Simulation summary

Crystal	Symmetry	Case	measured	Functional	Volume [Å3/atom]
rhombohedral GdYIr₃Ga	R3m, no. 160	-	-	r2SCAN	18
tetragonal Na₂CuPS₄	I4̄, no. 82	-	-	PBEsol	20
trigonal ordered Sn₀.₁₂₅Si₀.₈₇₅	P3m1, no. 156	ε_[11̄00] = -0.8%, uniaxial	-	r2SCAN	22
monoclinic K₂NaH₂F	Cm, no. 8	-	-	SevenNet-0 (machine-learned potential)	19
rhombohedral Pb₅SiC₂	R3m, no. 160	-	-	PET-OMat-S (machine-learned potential)	26
tetragonal Mg₂Rh₄ZnSi	P4/mmm, no. 123	-	-	r2SCAN	14
trigonal zinc oxide	P3m1, no. 156	-	ZnO (P63mc): volume = 11.90 Å³/atom (293 K, diffraction)	PBEsol	12
trigonal Sn₆STe₅	P3̄m1, no. 164	-	-	HSE06	31
cubic TiPdZnIn	F4̄3m, no. 216	-	-	HSE06	16
trigonal Cs₃F₂Br	P3̄m1, no. 164	(101̄0)-plane biaxial strain: -4.5%	-	PBEsol	31
LiCu3TiTe4	P-43m	+4.5% biaxial strain in the (111) plane	-	r2SCAN	26
hexagonal NaCaAt₃	P6₃/mmc, no. 194	under 2 GPa pressure	-	r2SCAN	43